{"formula": "NaO", "sg": "No. 189", "case": "-1.6% biaxial strain in the (11-20) plane", "xc": "DFT-LDA", "energy relative to the unstrained cell [meV/atom]": 2.613, "mean in-plane stress, positive in tension [GPa]": -2.412}
{"formula": "HfZrTiN3", "sg": "No. 107", "case": "+0.75% biaxial strain in the (100) plane", "xc": "DFT (PBEsol)", "density of states within about 0.2 eV of the Fermi level [states/eV per atom]": 0.351, "energy relative to the unstrained cell [meV/atom]": 1.902, "mean in-plane stress, positive in tension [GPa]": 3.830}
{"formula": "vacancy-ordered double perovskite Cs2SnCl6", "sg": "Fm-3m", "case": "+2.4% uniaxial strain along [001]", "xc": "r2SCAN+D3(BJ)", "remark": "doubtful", "hole mass (harmonic mean over directions) [m_e]": 1.662}
{"formula": "Ni4GeSi3", "sg": "R3", "case": "+1.2% uniaxial strain along [1-100]", "xc": "DFT (PBE)", "calculated band gap [eV]": 0.00}
{"formula": "Ba4Mg2In2Si3Ge", "sg": "No. 42", "case": "+0.5% uniaxial strain along [001]", "xc": "DFT (PBEsol)", "longest distance from Ba to its first shell of neighbours [Å]": 3.648, "mean transverse strain [%]": -0.117}
{"formula": "CuGaSTe", "sg": "I212121", "case": "-1.6% biaxial strain in the (010) plane", "xc": "DFT (PBE)", "remark": "doubtful: the gap is so narrow that the bands may be inverted", "electron effective mass [electron masses]": 0.06}
{"formula": "NbC", "sg": "R3m", "xc": "DFT (PBEsol)", "density of states within about 0.4 eV of the Fermi level [states/eV per atom]": 0.485}
{"formula": "ScAlN2", "sg": "No. 12", "case": "+1.6% biaxial strain in the (010) plane, other dimensions held", "xc": "DFT (PBEsol)", "remark": "without LO-TO splitting", "highest zone-center phonon [cm⁻¹]": 685}
{"formula": "Cu2AlGaO4", "sg": "No. 164", "xc": "MACE-MPA-0 (machine-learned potential)", "shear modulus (Hill average) [GPa]": 64.23, "Young's modulus (Hill average) [GPa]": 168.8, "elastic constant C11 [GPa]": 232.9, "elastic constant C12 [GPa]": 79.47, "elastic constant C13 [GPa]": 86.83, "elastic constant C33 [GPa]": 445.0}
{"formula": "MgCdO2", "sg": "No. 129", "xc": "DFT-LDA", "electron effective mass [electron masses]": 0.22}
{"formula": "β-Ge3N4", "case": "started as P63", "xc": "PET-OMat-S (machine-learned potential)", "volume [Å³ per atom]": 12.7}
{"formula": "Zr2N2O", "sg": "No. 139", "xc": "DFT (PBEsol)", "shear modulus (Hill average) [GPa]": 38.71, "Young's modulus (Hill average) [GPa]": 107.3, "Poisson's ratio (Hill average)": 0.386, "longitudinal speed of sound in a polycrystal [km/s]": 6.974, "transverse speed of sound in a polycrystal [km/s]": 3.006}
{"formula": "TaNb2P3", "sg": "No. 65", "xc": "MACE-MPA-0 (machine-learned potential)", "shear modulus (Hill average) [GPa]": 91.04, "Young's modulus (Hill average) [GPa]": 237.8}
{"formula": "IrTi", "sg": "No. 221", "xc": "PW91", "remark": "doubtful: the cell is unstable against strain in DFT", "elastic constant C11 [GPa]": 64.86, "elastic constant C12 [GPa]": 312.9, "elastic constant C44 [GPa]": 82.40}
{"formula": "PrAlSn", "sg": "No. 109", "case": "+3% biaxial strain in the (001) plane", "xc": "DFT (PBE)", "magnetic moment [μB per atom]": 0.81}
{"formula": "WTaS2Se2", "sg": "P3m1", "xc": "PBE+D3(BJ)", "volume [Å³ per atom]": 19.3}
{"formula": "HgZrNSb", "sg": "No. 156", "xc": "PET-MAD-S 1.6 (machine-learned potential)", "remark": "doubtful: it relaxed to a cell whose proportions differ from the given one's by over 8%", "elastic constant C11 [GPa]": 56.68, "elastic constant C12 [GPa]": 20.56, "elastic constant C13 [GPa]": 43.56, "elastic constant C33 [GPa]": 99.02, "elastic constant C44 [GPa]": -3.13}
{"formula": "Sc2AlN3", "sg": "R3", "xc": "r2SCAN meta-GGA", "bulk modulus [GPa]": 155}
{"formula": "Ga7AlP3As5", "sg": "Cm", "case": "+1.5% uniaxial strain along [001]", "xc": "HSE06@PBE", "calculated smallest direct gap [eV]": 1.423}
{"formula": "MgZn5STe5", "sg": "P3m1", "xc": "r2SCAN meta-GGA", "volume [Å³ per atom]": 27.8}
{"formula": "FePtPdNi", "sg": "No. 47", "case": "-3.6% biaxial strain in the (001) plane", "xc": "EAM (force field)", "energy relative to the unstrained cell [meV/atom]": 20.99, "mean in-plane stress, positive in tension [GPa]": -7.795}
{"formula": "rosiaite (PbSb2O6)", "case": "+0.5% biaxial strain in the (11-20) plane", "lab value": "unstrained PbSb2O6 (P-31m): volume = 14.49 Å³/atom (diffraction)", "xc": "DFT (PBE)", "volume [Å³ per atom]": 15.3}
{"formula": "Fe2CoCu", "sg": "No. 65", "xc": "MACE-MPA-0 (machine-learned potential)", "remark": "without LO-TO splitting", "highest zone-center phonon [cm⁻¹]": 269}
{"formula": "HfZrNbN3", "sg": "No. 44", "xc": "vdW-DF-C09", "formation energy [eV per atom]": -2.00}
{"formula": "Co4FePt3", "sg": "No. 139", "case": "+3% biaxial strain in the (001) plane", "xc": "EAM (force field)", "energy relative to the unstrained cell [meV/atom]": 4.520, "mean in-plane stress, positive in tension [GPa]": 1.525}
{"formula": "Ga4Bi3P", "sg": "No. 215", "xc": "DFT (PBE)", "volume [Å³ per atom]": 29.9}
{"formula": "AlInO3", "sg": "No. 155", "xc": "DFT (PBEsol)", "density [g/cm³]": 5.951, "mean distance to the nearest neighbour [Å]": 1.973, "lattice constant a [Å]": 5.192, "lattice constant c [Å]": 13.61, "mean distance from the Al site to its 6 nearest neighbours [Å]": 1.954}
{"formula": "PbZr3O4Cl6", "sg": "No. 225", "case": "at 12 GPa", "xc": "HSE06@PBE", "calculated band gap [eV]": 2.90}
{"formula": "SrBi2O6", "sg": "No. 162", "case": "-3% uniaxial strain along [0001]", "xc": "HSE06@PBE", "calculated smallest direct gap [eV]": 2.796}
{"formula": "InGaSb2", "sg": "No. 8", "case": "P1 order", "xc": "DFT (PBEsol)", "bulk modulus [GPa]": 47}
{"formula": "Co2Ni2SiGe", "sg": "No. 187", "xc": "DFT-LDA", "density of states within about 0.2 eV of the Fermi level [states/eV per atom]": 0.727, "largest spin moment on one atom [μB]": 0.000}
{"formula": "Ag5CuGaSn", "sg": "No. 25", "case": "at 7.5 GPa", "xc": "revPBE", "volume [Å³ per atom]": 17.0}